DFT results

When W₂NbSi₆ in Fmmm, orthorhombic (uniaxially strained by -2% along [001]) is calculated with GGA-PBEsol, the lattice constant a is 4.561 Å, the lattice constant b is 7.960 Å, the lattice constant c is 13.39 Å, the density is 8.592 g/cm³, the mean distance to the nearest neighbour is 2.588 Å and the shortest distance from W to its first shell of neighbours is 2.580 Å.

When Mn₂SrAs₂ in P3̄m1, trigonal is calculated with GGA-PBEsol (remark: not the ground state), the lattice constant a is 3.962 Å, the lattice constant c is 7.249 Å, the density is 5.854 g/cm³, the mean distance to the nearest neighbour is 2.511 Å, the shortest distance from Mn to its first shell of neighbours is 2.371 Å and the longest distance from Mn to its first shell of neighbours is 2.413 Å. Measurements on it find a = 4.29, c = 7.24 Å (trigonal, corrugated honeycomb Mn layers, single crystal, 5 K, single-crystal neutron diffraction).

We ran GGA-PBE on ZnCd₄Mg₂S₇ in R3̄m, rhombohedral (-1% (0001) biaxial strain) and found that its lattice constant a is 3.753 Å, its lattice constant c is 65.77 Å, its density is 4.895 g/cm³, its mean distance to the nearest neighbour is 2.653 Å, its shortest distance from Cd to its first shell of neighbours is 2.711 Å and its longest distance from Cd to its first shell of neighbours is 2.732 Å.

When FeCuC₂O₆ in R3̄, rhombohedral (-0.75% (0001) biaxial strain) is calculated with GGA-PBE, the lattice constant a is 4.679 Å, the lattice constant c is 15.46 Å, the density is 4.069 g/cm³, the mean distance to the nearest neighbour is 1.464 Å, the shortest distance from Fe to its first shell of neighbours is 2.082 Å and the longest distance from Fe to its first shell of neighbours is 2.082 Å.

When Ge2Si in C2/m is calculated with GGA-PBEsol, the lattice constant a is 13.12 Å, the lattice constant b is 3.966 Å, the lattice constant c is 5.590 Å, the density is 4.375 g/cm³, the mean distance to the nearest neighbour is 2.389 Å and the β of the conventional cell is 115.2 °.

When Sc3In2GaN6 in P3m1 is calculated with GGA-PBEsol, the lattice constant a is 3.186 Å, the lattice constant c is 15.50 Å, the density is 6.318 g/cm³ and the mean distance to the nearest neighbour is 2.234 Å.

When Fe₄InLiO₈ in F4̄3m, cubic is calculated with GGA-PBEsol (remark: not the ground state), the lattice constant a is 8.454 Å, the density is 5.201 g/cm³ and the mean distance to the nearest neighbour is 2.004 Å.

We ran GGA-PBEsol on AsB3O6 in C2 (remark: doubtful) and found that its lattice constant a is 6.896 Å and its lattice constant b is 5.223 Å.

When AlGaAs₂ in P3m1, trigonal (1 GPa) is calculated with GGA-PBE, the lattice constant a is 4.028 Å, the lattice constant c is 13.25 Å, the density is 4.396 g/cm³, the mean distance to the nearest neighbour is 2.470 Å, the shortest distance from Al to its first shell of neighbours is 2.466 Å and the longest distance from Al to its first shell of neighbours is 2.479 Å.

When cubic PrO₂ is calculated with GGA-PBEsol, the lattice constant a is 5.357 Å, the density is 7.472 g/cm³, the mean distance to the nearest neighbour is 2.319 Å, the shortest distance from Pr to its first shell of neighbours is 2.319 Å and the longest distance from Pr to its first shell of neighbours is 2.319 Å. In experiments on it, a = 5.392 Å (fluorite, 298 K).

We ran GGA-PBE on O3-CoNaO₂ (15 GPa) and found that its lattice constant a is 2.858 Å, its lattice constant c is 14.97 Å, its density is 5.359 g/cm³, its mean distance to the nearest neighbour is 1.998 Å, its shortest distance from O to its first shell of neighbours is 1.916 Å and its longest distance from O to its first shell of neighbours is 1.916 Å. Experiment gives CoNaO2 (rhombohedral, ABCABC oxygen packing, R-3m) at ambient pressure a = 2.88, c = 15.58 Å (powder).

When Zr3Mo3Bi2 in R32 is calculated with GGA-PBE, the lattice constant a is 7.661 Å, the lattice constant c is 9.408 Å, the density is 10.20 g/cm³, the mean distance to the nearest neighbour is 2.786 Å, the shortest distance from Bi to its first shell of neighbours is 3.010 Å and the longest distance from Bi to its first shell of neighbours is 3.051 Å.

We ran GGA-PBEsol on half-Heusler PdScSb and found that its lattice constant a is 6.292 Å, its density is 7.283 g/cm³, its mean distance to the nearest neighbour is 2.725 Å, its shortest distance from Sc to its first shell of neighbours is 2.725 Å and its longest distance from Sc to its first shell of neighbours is 2.725 Å.

When SnGe₃Se₄ in Pm, monoclinic is calculated with rev-vdW-DF2, the lattice constant a is 4.416 Å, the lattice constant b is 3.963 Å, the lattice constant c is 11.21 Å, the density is 5.521 g/cm³, the mean distance to the nearest neighbour is 2.614 Å and the β of the conventional cell is 90.41 °.

When AgLiF₄ in P2₁/c, monoclinic (uniaxially strained by +3% along [100]) is calculated with GGA-PBEsol, the lattice constant a is 5.534 Å, the lattice constant b is 7.266 Å, the lattice constant c is 8.947 Å, the density is 3.909 g/cm³, the mean distance to the nearest neighbour is 1.914 Å and the shortest distance from Ag to its first shell of neighbours is 1.911 Å.

We ran GGA-PBE on 2H AlCu₃ martensite and found that its lattice constant a is 4.241 Å, its lattice constant b is 5.204 Å, its lattice constant c is 4.543 Å, its density is 7.208 g/cm³, its mean distance to the nearest neighbour is 2.595 Å and its shortest distance from Al to its first shell of neighbours is 2.599 Å.

We ran GGA-PBEsol on Ni₂FeGe in P4/mmm, tetragonal (remark: not the ground state) and found that its lattice constant a is 3.531 Å, its lattice constant c is 3.586 Å, its density is 9.135 g/cm³, its mean distance to the nearest neighbour is 2.496 Å, its shortest distance from Ni to its first shell of neighbours is 2.496 Å and its longest distance from Ni to its first shell of neighbours is 2.516 Å.

We ran GGA-PBEsol on Cd₅S₄Se in Cm, monoclinic and found that its lattice constant a is 13.81 Å, its lattice constant b is 4.163 Å, its lattice constant c is 10.20 Å, its density is 5.009 g/cm³, its mean distance to the nearest neighbour is 2.537 Å and its β of the conventional cell is 119.5 °.

When a two-dimensional crystal of MoS₃ (uniaxial strain εxx = +0.75%, x ∥ shortest lattice vector) is calculated with GGA-PBE, the lattice constant a is 4.464 Å, the mean distance to the nearest neighbour is 2.196 Å, the shortest distance from S to its first shell of neighbours is 2.114 Å and the longest distance from S to its first shell of neighbours is 2.855 Å.

When half-Heusler NbCoSb in F-43m is calculated with GGA-PBEsol, the lattice constant a is 5.899 Å, the density is 8.853 g/cm³, the mean distance to the nearest neighbour is 2.554 Å, the shortest distance from Co to its first shell of neighbours is 2.554 Å and the longest distance from Co to its first shell of neighbours is 2.554 Å. In the lab, it shows a = 5.901 Å (half-Heusler, polycrystal, hot pressed at 900 C, trace Nb3Sb, X-ray diffraction) and a density of 8.853 g/cm³ (half-Heusler, polycrystal, from lattice constant, hot pressed at 1000 C, X-ray density).

When AlInGe in P6₃/mmc, hexagonal is calculated with GGA-PBEsol, the lattice constant a is 4.347 Å, the lattice constant c is 8.085 Å, the density is 5.382 g/cm³ and the mean distance to the nearest neighbour is 2.747 Å.

When SnZrPb₂O₆ in P4mm, tetragonal is calculated with GGA-PBEsol, the lattice constant a is 4.121 Å, the lattice constant c is 8.294 Å, the density is 8.493 g/cm³, the mean distance to the nearest neighbour is 2.141 Å, the shortest distance from Zr to its first shell of neighbours is 2.004 Å and the longest distance from Zr to its first shell of neighbours is 2.193 Å.

We ran GGA-PBEsol on LiNa₃S₄ in P3̄m1, trigonal (+1.2% (0001) biaxial strain) and found that its lattice constant a is 4.427 Å, its lattice constant c is 9.734 Å, its density is 2.052 g/cm³, its mean distance to the nearest neighbour is 2.500 Å, its shortest distance from Na to its first shell of neighbours is 2.776 Å and its longest distance from Na to its first shell of neighbours is 2.937 Å.

When body-centered cubic K is calculated with GGA-PBE (remark: doubtful), the lattice constant a is 5.283 Å, the mean distance to the nearest neighbour is 4.575 Å, the shortest distance from K to its first shell of neighbours is 4.575 Å and the longest distance from K to its first shell of neighbours is 4.575 Å. In the lab, it shows a = 5.225 Å (bcc, 0 K).